DFT results

Crystal	Symmetry	Case	Functional	Remark	Result	measured
SrCaCoMoO6	P4/n	-	GAM	-	calculated VBM–CBM gap 0.00 eV	-
As1 B1 Sn2	#63	-	r2SCAN+SOC	-	average volume per atom 20.6 Å³/atom	-
Mo1 Te6 V2	#187	-	HSE06 hybrid DFT	-	net spin moment 0.22 Bohr magnetons per atom	-
SeOH2	Pca21	at 6 GPa	rev-vdW-DF2	-	effective mass of electrons 0.32 m₀	-
Y2Ag2MgGa2	P1	Cm order	DFT (PBEsol)	-	average volume per atom 20.3 Å³/atom	-
Ag1 Cs1 S3	#15	+2% (001) biaxial strain	HSE06 hybrid DFT	-	calculated VBM–CBM gap 2.52 eV	-
Cl2 P1	#2	-	GW (G₀W₀@PBE)	-	calculated direct band gap 4.692 eV	-
O1 Sn2 Ti5 Zr1	#8	-	HSE06 hybrid DFT	doubtful: it includes the strain energy of another functional's geometry	formation energy -0.90 eV atom⁻¹	-
C6H6BIO2	#2	external pressure of 0.5 GPa	DD-r2SCANH	-	calculated direct band gap 5.770 eV	-
ordered WS0.75Se1.25	#6	-0.8% (001) biaxial strain	GFN1-xTB (tight binding)	doubtful: it relaxed to a cell whose proportions differ from the given one's by over 8%	average volume per atom 17.8 Å³/atom	-
Cu2 S2 Si1 Te1	#44	lattice fixed to that of Cu2GeS2Te	GW (G₀W₀@HSE06)	-	calculated VBM–CBM gap 1.45 eV	-
VNi6Si	P4/mmm	-	r2SCAN meta-GGA	-	average DOS within approximately ±0.2 eV of the Fermi level 0.715 states/eV per atom	-
Cu1 Ge1 P1 Se1	#160	-0.75% (10-10) biaxial strain	DFT (PBEsol)	-	average DOS within approximately ±0.2 eV of the Fermi level 0.181 states/eV per atom; mean Fermi speed 4.069 10⁵ m/s; total energy per atom referenced to zero strain 0.904 meV atom⁻¹; average in-plane stress (tensile positive) -0.914 GPa	-
NaCl-type KH	-	-	WC	-	average volume per atom 22.2 Å³/atom	volume 23.15 Å³/atom (diffraction)
Hf3CdHg2Ga6	C2/m	at 12 GPa	BLYP	-	average DOS within approximately ±0.4 eV of the Fermi level 0.289 states/eV per atom	-
Mn1 Se3 V1	#11	-	HISS	-	max. atomic spin moment ms 4.097 Bohr magnetons	-
La3 Sb5 Ti1	#193	uniaxial strain ∥ [11-20]: -3%, transverse dimensions constant	DFT (PBEsol)	doubtful	average DOS within approximately ±0.4 eV of the Fermi level 0.444 states/eV per atom; total energy per atom referenced to zero strain 9.553 meV atom⁻¹	-
Ta3 Zr1	#225	lattice fixed to that of TiTa3	HSE06 hybrid DFT	-	average DOS within approximately ±0.2 eV of the Fermi level 1.117 states/eV per atom; mean Fermi speed 5.996 10⁵ m/s; isotropic shear modulus μ (Hill approximation) 61.52 GPa; Young's modulus E in the Hill approximation 168.2 GPa; elastic stiffness constant C11 275.0 GPa; elastic stiffness constant C12 179.9 GPa	-
D03 Fe3Ge	-	+2% biaxial strain in (110), no Poisson relaxation	PBEsol+DMFT	-	maximum long-time d-shell magnetic moment in the paramagnetic phase 2.374 Bohr magnetons; maximum equal-time d-shell moment 2.624 Bohr magnetons	-
Ga5 Sb3 Se3	#25	-	r2SCAN meta-GGA	-	harmonic mean of the directional hole effective masses 0.205 m₀	-
Lu2AsO2	I4/mmm	-	r2SCAN meta-GGA	-	incompressibility 88 GPa	-
As1 Au2 Cs2 P1 Rb2	#6	lattice fixed to that of Cs2Rb2Ag2PAs	DFT (PBEsol)	doubtful	effective mass of electrons 0.29 m₀	-
O9 Pb3 Ta1 Ti2	#164	-	MS-B86bl	doubtful: it includes the strain energy of another functional's geometry	formation energy -2.09 eV atom⁻¹	-
Sn4GaS8	F-43m	-	PET-OMat-S (machine-learned potential)	-	average volume per atom 24.6 Å³/atom	-
Be7 Mg1 S5 Se3	#156	-	r2SCAN+rVV10	-	harmonic mean of the directional hole effective masses 0.578 m₀; median photon energy hν for optical transitions 7.533 eV	-
Co1 Pd5 Si3	#119	-	r2SCAN+rVV10	-	formation energy -0.53 eV atom⁻¹	-
Hf3 Se9 Ta2 Te1	#156	-	r2SCAN meta-GGA	doubtful: it includes the strain energy of another functional's geometry	formation energy -1.22 eV atom⁻¹	-
La4 Sb1 Sc1 Se2	#10	-	HISS	-	calculated VBM–CBM gap 0.00 eV	-
γ-Si3N4	#227	+3% (111) biaxial strain	TM	-	average volume per atom 8.7 Å³/atom	unstrained Si3N4 (P63/m): volume 10.39 Å³/atom (150 K, diffraction)
Al1 Cd2 Na1 Te4	#121	-	MACE-MPA-0+D3(BJ) (machine-learned potential)	doubtful: it relaxed to a cell whose proportions differ from the given one's by over 8%	formation energy -0.48 eV atom⁻¹	-
Ba2 O6 Ru1 Sr1	#87	-	MACE-MPA-0 (machine-learned potential)	-	formation energy -2.25 eV atom⁻¹	-
Co2 Si3 W1	#115	+1.6% (001) biaxial strain	DFT (PBEsol)	doubtful: the gap is so narrow that the bands may be inverted	harmonic mean of the directional hole effective masses 0.528 m₀	-